According to r2SCAN+D3(BJ)-ATM, β-Sn (space group I41/amd) (+2.4% biaxial strain in the (100) plane) has an atomic volume of 27.5 Å³ per atom. In the lab, unstrained Sn (I41/amd) shows a volume of 27.06 Å³/atom (298 K, diffraction).

At the MS2 level, SrRuZn (space group P-6m2) shows an atomic volume of 22.5 Å³ per atom.

At the MACE-MPA-0 (machine-learned potential) level, InCu (space group P63/mmc) shows an atomic volume of 19.4 Å³ per atom.

At the r2SCAN level, NbV3C4 (space group Pm-3m) shows an atomic volume of 9.6 Å³ per atom.